First-principles data

When Pd3PbS4 (Pmmm) is calculated with PET-OMat-S (machine-learned potential), the average volume per atom is 22 Å³/atom.
When Ge6O (P-31m) (at 10 GPa) is calculated with GFN1-xTB (tight binding) (remark: doubtful: it relaxed to a cell whose proportions differ from the given one's by over 8%), the average volume per atom is 17 Å³/atom.
When Bi2Mg2Ca (P-3m1) is calculated with WC, the average volume per atom is 29 Å³/atom. As measured, Bi2Mg2Ca (P-3m1) has a volume of 29.76 Å³/atom (diffraction).
When Bi2In2Ni3 (C2/m) (+1.5% (100) biaxial strain) is calculated with optB88-vdW, the average volume per atom is 21 Å³/atom.
When ZrGeO4 (P-4m2) is calculated with GGA-PBE, the average volume per atom is 11 Å³/atom. When ZrGeO4 (I41/a) is measured, the volume is 10.41 Å³/atom (diffraction).
When Ta3NbC2 (P21/m) is calculated with r²SCAN, the average volume per atom is 14 Å³/atom.
We ran PET-OMat-S (machine-learned potential) on RuZr6HfN8 (P2/m) and found that its average volume per atom is 12 Å³/atom.
When HgCdSTe (R3m) (at 1.5 GPa) is calculated with Stillinger-Weber (force field), the average volume per atom is 28 Å³/atom.